Formula  Space group  Case  Method  Remark  Result  observed
Zn4Se3S  P-43m  -  GGA-PBEsol  -  min. optical phonon freq. at Γ (imag. as negative) 70.29 cm⁻¹  -
Nb3W3C4  P4mm  at 2.5 GPa  r²SCAN  -  cell volume per atom 12.1 Å³/atom  -
Na2OsCl3Br3  Fmm2, #42  -  GGA-PBEsol  -  magnetization M 0.22 μ_B/atom  -
Mn2AsCl  P-6m2, #187  -  GGA-PBE  -  ΔEf -0.25 eV/atom  -
Sn2GeTe3  P-3m1, #164  -  HSE06@PBE  -  calculated band gap 0.38 eV  -
TiZn2  Fd-3m, #227  started as Fd-3m  PET-OMat-S (machine-learned potential)  -  θD^el 418.3 K  -
SbB5N6  P-6m2, #187  -  r2SCAN+D3(BJ)  -  calculated band gap 0.00 eV  -
MgSnO3  R32, #155  -  RPBE  doubtful: it includes the strain energy of another functional's geometry  ΔEf -1.83 eV/atom  -
Fe7Co  Pmmm, #47  -  vdW-DF-C09  doubtful  density of states within about 0.2 eV of the Fermi energy 1.266 states/eV per atom; spin polarization near EF -1.17 %; maximum spin magnetic moment on a single atom 1.798 μB  -
ordered PbZr0.5Ti0.5O3  Imm2, #44  -  HSE  -  calculated band gap 3.82 eV  -
V2SSe3  P3m1  -2% biaxial strain in the (0001) plane  PBE+D3(BJ)  -  density of states within about 0.2 eV of the Fermi energy 0.459 states/eV per atom; spin polarization near EF -11.33 %; maximum spin magnetic moment on a single atom 0.727 μB; strain energy Es 9.192 meV/atom; average in-plane stress (tensile positive) -3.866 GPa  -
HfPtS4  P2/m, #10  +1.5% biaxial strain in the (100) plane  LDA  -  strain energy Es 3.885 meV/atom; average in-plane stress (tensile positive) 2.213 GPa  -
AgGaSeTe  P-6m2, #187  -  PBE+D3(BJ)  -  density of states within about 0.2 eV of the Fermi energy 0.487 states/eV per atom  -
ordered FeS0.25Te0.75  Pmm2, #25  +2% biaxial strain in the (100) plane  GGA-PBEsol  doubtful  calculated band gap 0.00 eV  -
MgLu2Ta  Fm-3m, #225  -  MACE-MPA-0 (machine-learned potential)  doubtful: the cell is unstable against strain in DFT  bulk modulus B 58 GPa  -
MoO2  -  freestanding sheet  MACE-MPA-0 (machine-learned potential)  -  average in-plane Young's modulus of the sheet 81.02 N/m  -
CrSb2  Pnnm  -  TPSS  not the ground state  magnetization M 0.67 μ_B/atom  CrSb2 (I4/mcm): saturation moment per atom 0.4 μB (saturation moment)
Mg2ZrSiO6  R3, #146  -  GGA-PBE  -  ρ 4.282 g/cm3; mean nearest-neighbour distance 1.895 Å; a-axis length 5.113 Å; unit cell dimension c 13.56 Å; mean distance between the zirconium site and the 6 closest atoms 2.125 Å  -
KSrI3  P4/mbm, #127  -  PET-OMAD-S (machine-learned potential)  -  Voigt–Reuss–Hill shear modulus 3.43 GPa; isotropic Young's modulus in the Voigt–Reuss–Hill (VRH) scheme 9.56 GPa; elastic constant C11 18.01 GPa; elastic constant C12 17.18 GPa; elastic constant C13 6.21 GPa; elastic constant C33 41.74 GPa  -
BeSeO4  I-4, #82  on the lattice of BeSO4  r²SCAN  -  mean nearest-neighbour distance 1.614 Å; mean distance between the selenium site and the 4 closest atoms 1.638 Å  -
SrMg2N2  P4mm  -1.5% uniaxial strain along [100]  GGA-PBEsol  -  unit cell dimension c 5.709 Å; ρ 3.402 g/cm3; mean nearest-neighbour distance 2.141 Å; shortest N nearest-neighbour distance 2.023 Å; first-shell N bond distance (max.) 2.225 Å; average strain perpendicular to the loading direction 0.222 %  -
AgGaAl  R-3m  -  PET-OMat-S (machine-learned potential)  -  bulk modulus B 59 GPa  -
ZnSiS3  Cc, #9  +3% uniaxial strain along [001], other dimensions held  SevenNet-l3i5 (machine-learned potential)  -  strain energy Es 4.831 meV/atom; uniaxial stress (tension positive) 2.328 GPa  -
ordered MgGe0.5Si0.5O3  Cc, #9  -  TPSS  -  average electron effective mass 0.44 m₀  -
BAlN2  P3m1, #156  -  GGA-PBE  -  cell volume per atom 8.4 Å³/atom  -
BiSbSe3  -  freestanding sheet  GGA-PBEsol  doubtful  IP 5.67 eV  -
TiVO4  I-4m2, #119  -  LDA  -  magnetization M 0.14 μ_B/atom  -
Hg3S2Se  I-4m2, #119  -  GGA-PBEsol  -  ρ 7.757 g/cm3; mean nearest-neighbour distance 2.570 Å; a-axis length 4.224 Å; unit cell dimension c 17.87 Å; mean distance between the mercury site and the 4 closest atoms 2.585 Å  -
Mn3Fe3Sn2N2  P-4m2  +0.8% biaxial strain in the (100) plane  GGA-PBE  -  cell volume per atom 12.1 Å³/atom  -
ordered PtS0.5Se0.5Te  P3m1, #156  -  r2SCAN+rVV10  -  density of states within about 0.2 eV of the Fermi energy 0.460 states/eV per atom  -
AgGaS2  P-6m2  -  PBE+D3(BJ)  -  density of states within about 0.2 eV of the Fermi energy 0.372 states/eV per atom  -
CsCl-type CsAu  Pm-3m  at 4 GPa  GGA-PBEsol  -  cell volume per atom 30.7 Å³/atom  CsAu (Pm-3m) at ambient pressure: volume 38.71 Å³/atom (diffraction)